Compound, Space group, System, experiment, Method, Theoretical lowest direct bandgap [eV]
W2S3Te, Pmc21, "ultrathin sheet, 1 ML", -, HSE03, 1.983
tantalum nitride Ta3N5, -, "(001)-oriented film, ~10 Å thick, outermost Ta replaced by Sb", -, PBEsol, 0.632
magnesium oxide MgO, -, "(110)-oriented surface, 13.4 Å thick film", "bulk MgO (rock-salt, Fm-3m): band gap 7.8 eV (approximate)", PBE0@PBE, 4.452
BaNCSCl(010) surface, P21/m, 6.9 Å thick film, -, PBE0@PBE, 5.878
rutile-type MgF2(100) surface, -, 4.7 Å thick film, bulk MgF2 (P42/mnm): band gap 12.4 eV (reflectance), HSE06@PBE, 8.655
magnesium tin nitride MgSnN2, P3m1, "(11-20)-oriented surface, 8.6 Å thick film", "bulk MgSnN2 (alloy, Fm-3m): band gap 2.3 eV", HSE03, 0.880
ZnPS3, C2/m, "sheet, 1 layer", -, HSE06@PBE, 3.679
anatase-type ZrO2, I41/amd, "(110) surface, 5.7 Å film", "bulk ZrO2 (monoclinic, P21/c): smallest direct gap 5.3 eV (electron energy loss spectroscopy)", HSE06@PBE, 5.819